SnHfSr2Se6 [P4mm]
functional: SCAN
DOS within ~0.2 eV of E_F: 0.391 states/eV per atom

beta-TaNO, P = 10 GPa
functional: HSE06
computed E_g^dir: 3.352 eV
experimental value: TaNO (P21/c) at ambient pressure: smallest direct gap 2.67 eV (powder, optical)

Zn3MgO4 [Pm], -0.75% strain applied along the [001] axis
functional: HSE06@PBE
computed E_g^dir: 3.135 eV
experimental value: Mg0.25Zn0.75O (alloy, wurtzite, P63mc): band gap 3.8 eV (film, 300 K, optical absorption)

Zn4AuHf [P6/mmm], -0.8% strain applied along the [0001] axis
functional: r2SCAN
mean transverse normal strain: 0.214 %